{"compound": "Li2O", "space_group": "Fm-3m", "system": "-1.5% biaxial strain in the (110) plane", "method": "WC", "volume per atom [Å³/atom]": 8.0, "experiment": "unstrained Li2O (Fm-3m): volume 8.23 Å³/atom (diffraction)"}
{"compound": "Al₂Ga₂P₃Sb", "space_group": "R3m, rhombohedral", "method": "HSE06", "volume per atom [Å³/atom]": 22.5}
{"compound": "Ga₅IrHf", "space_group": "P4/mmm, tetragonal", "method": "PET-OMat-S (machine-learned potential)", "volume per atom [Å³/atom]": 17.4}
{"compound": "zinc silicon arsenide (ZnSiAs₂)", "space_group": "R3m, rhombohedral", "system": "P = 3 GPa", "method": "r2SCAN", "volume per atom [Å³/atom]": 20.9}
{"compound": "Sc₃CdO", "space_group": "Pm-3m, cubic", "method": "MS1", "volume per atom [Å³/atom]": 17.7}
{"compound": "Sr₂OTe", "space_group": "P4/nmm, tetragonal", "method": "PBEsol", "volume per atom [Å³/atom]": 26.3}
{"compound": "Ti6O", "space_group": "P-31m", "system": "-1% biaxial strain in the (11-20) plane", "method": "SevenNet-l3i5 (machine-learned potential)", "volume per atom [Å³/atom]": 15.2, "experiment": "unstrained Ti6O (P-31m): volume 15.43 Å³/atom (diffraction)"}
{"compound": "In3Al2N2As3", "space_group": "R3m", "method": "HSE06", "volume per atom [Å³/atom]": 20.5}
{"compound": "Al₅PtCu₄", "space_group": "P4/mmm, tetragonal", "method": "EAM (force field)", "remark": "doubtful: it relaxed to a cell whose proportions differ from the given one's by over 8%", "volume per atom [Å³/atom]": 14.8}
{"compound": "ZnPdCa₂P₂", "space_group": "P-6m2, hexagonal", "method": "vdW-DF-cx", "volume per atom [Å³/atom]": 19.6}
{"compound": "PbCaS₂", "space_group": "C2/m, monoclinic", "method": "MS1", "volume per atom [Å³/atom]": 25.4}
{"compound": "AlTi₂N", "space_group": "R3m, rhombohedral", "method": "MACE-MPA-0 (machine-learned potential)", "volume per atom [Å³/atom]": 13.2}
{"compound": "LaYSeS", "space_group": "Cm", "method": "PET-MAD-S 1.6 (machine-learned potential)", "volume per atom [Å³/atom]": 24.8}
{"compound": "VBi₂SbO₈", "space_group": "I-4, tetragonal", "method": "AM05", "volume per atom [Å³/atom]": 13.4}
{"compound": "BiF3", "space_group": "Cmcm", "method": "PET-OMat-S+D3(BJ) (machine-learned potential)", "volume per atom [Å³/atom]": 13.7, "experiment": "BiF3 (Fm-3m): volume 12.10 Å³/atom (295 K, diffraction)"}
{"compound": "GaYCu₂S₄", "space_group": "I-4, tetragonal", "method": "LDA", "volume per atom [Å³/atom]": 19.8}